Calculated properties

When SrTiO3 (I4/mcm) is measured, the band gap is 3.2 eV (single crystal, 4.2 K, spectroscopic ellipsometry). Calculations on tetragonal strontium titanate with ωB97X yield a calculated largest Eg near the Fermi energy of 8.297 eV and a calculated highest occupied to lowest unoccupied eigenvalue gap of 8.297 eV.
With r²SCAN, we obtain for B substituting for C in CN (Pnnm) (1 in 16) a substitution energy of -1.94 eV.